crystal; space group; case; method; result; expt.
HfNb3S8; No. 10; -; PBE; density of states within about 0.4 eV of the Fermi level 0.448 states/eV per atom; -
CsInS2; I-42d; -; PBEsol; formation energy -0.94 eV/atom; -
Hf4SnGeSi2O16; No. 115; -0.75% isotropic strain within the (001) plane; PBE; "lattice constant a 6.656 Å; lattice constant c 6.335 Å; density 7.204 g/cm³; mean distance to the nearest neighbour 1.804 Å; shortest distance from Si to its first shell of neighbours 1.646 Å; longest distance from Si to its first shell of neighbours 1.657 Å"; -
NaCl-type SnSb; -; -; r2SCAN; volume 28.9 Å³/atom; volume = 28.79 Å³/atom (diffraction)
TiGe2O6; No. 5; +1.5% isotropic strain within the (001) plane; WC; volume 14.8 Å³/atom; -
Ga2SeS; -; ultrathin sheet, ε_biax = +4.5% in plane; PET-OMAD-S (machine-learned potential); lowest optical phonon at the zone centre (negative if imaginary) 60.19 cm⁻¹; -
TiSi2O6; No. 5; -; rigid-ion Morse (force field); lowest optical phonon at the zone centre (negative if imaginary) 118.4 cm⁻¹; -
hcp Ir; No. 194; -; PBE; "density 21.88 g/cm³; mean distance to the nearest neighbour 2.735 Å; lattice constant a 2.750 Å; lattice constant c 4.453 Å; shortest distance from Ir to another atom 2.735 Å"; Ir (Fm-3m): density = 22420 kg/m³ (at STP)
Y2ScAlN4; R-3m; -; LDA; volume 11.7 Å³/atom; -
SrSbBr; No. 43; -; PBEsol; "density 4.787 g/cm³; mean distance to the nearest neighbour 3.026 Å; lattice constant a 4.944 Å; lattice constant b 10.20 Å; lattice constant c 15.93 Å; mean distance from the Sr site to its 8 nearest neighbours 3.333 Å"; -
La2GeSiO7; No. 8; -; SevenNet-l3i5 (machine-learned potential); formation energy -2.88 eV/atom; -
KLiTa2O6; No. 25; -; PBE; formation energy -2.73 eV/atom; -